Calculated properties

We ran vdW-DF on MgBi2TiO6 (R-3) (-1.5% biaxial strain in the (0001) plane) and found that its calculated bandgap energy is 2.27 eV. When SnRu2SrO6 (No. 123) (at a pressure of 8 GPa) is calculated with PBE, the calculated bandgap energy is 0.00 eV. We ran LDA (VWN) on α-GeSe (-1.5% strain applied along the [001] axis) and found that its calculated bandgap energy is 0.72 eV. Experimentally, unstrained GeSe (Pnma) has a band gap of 1.0 eV (single crystal, optical absorption). We ran PBE on NiCoSrBaO5 (No. 47) (-4.5% equibiaxial strain in (100), other strain components zero) and found that its calculated bandgap energy is 0.00 eV. We ran HSEsol on AsGe2BiSe5 (No. 156) (same cell size and shape as SbGe2BiSe5) (remark: doubtful: the step to a band edge, which was taken from another method's bands, may not hold here) and found that its calculated bandgap energy is 0.29 eV. When SnGeSe2 (Pmn21) is calculated with HSE06, the calculated bandgap energy is 1.02 eV. When SiGe5N8 (No. 6) (under biaxial strain of -1.5% in the (001) plane) is calculated with r²SCAN, the calculated bandgap energy is 3.14 eV. We ran PBEsol on a sheet of LaZrBr2 (+1.2% biaxial strain in its plane) and found that its calculated bandgap energy is 0.00 eV.